DFT results

Formula, Symmetry, experimental value, Theory, Result
NaNb₈In, #99, -, r²SCAN+rVV10, formation enthalpy 0.0 eV per atom
InSe, P-3m1, InSe (R3m): band gap 1.22 eV (modulated reflectance at room temperature), DFT-HSE06, calculated bandgap 1.0 eV